First-principles data

crystal; system; theory; volume [Å3/atom]; experimental value
4H-CSi; at 10 gigapascals; GFN1-xTB (tight binding); 10.8; CSi (24-layer polytype, R3m) at ambient pressure: volume = 10.37 Å³/atom (diffraction)